Calculated properties

PET-MAD-S 1.6 (machine-learned potential) run on ordered Sn0.5Ge0.5 (space group P-6m2) finished: volume = 29.1 Å³/atom
r2SCAN meta-GGA run on Ba2La2InGa3Al4 (space group I4mm) finished: volume = 27.4 Å³/atom
HSE06 hybrid DFT run on Cu2HgZrSe2Te2 (space group Fmm2), (100) in-plane biaxial strain of +2% finished: volume = 28.2 Å³/atom
PET-MAD-S 1.6+D3(BJ) (machine-learned potential) run on MgZn5O6 (space group P31m) finished: volume = 11.7 Å³/atom
DFT (PBEsol) run on Sc2O2Te (space group P-3m1) finished: volume = 15.5 Å³/atom
SevenNet-0 (machine-learned potential) run on Hg3Pb2Se5 (space group R3m) finished: volume = 34.2 Å³/atom
HSE06 hybrid DFT run on TaRh2 (space group Cmcm) finished: volume = 14.9 Å³/atom
DFT-LDA run on Sc2Co (space group I4/mcm) finished: volume = 17.2 Å³/atom; vs experiment: volume = 19.04 Å³/atom (diffraction)